DFT results

Within HSE06, a sheet of α-GeSe in Pnma (1 layer) is found to have a theoretical lowest direct band-gap energy E_dir of 1.599 eV. In the lab, GeSe (Pnma) shows a smallest direct gap of 1.52 eV (nanostructure, 4 layers, diffuse reflectance). A neutral P vacancy (VP) in Nb2CP in P63/mmc (supercell size: 32 atoms) was studied in SCAN, where its density of states N(E) averaged over approximately EF ± 0.4 eV equals 0.364 states/eV per atom.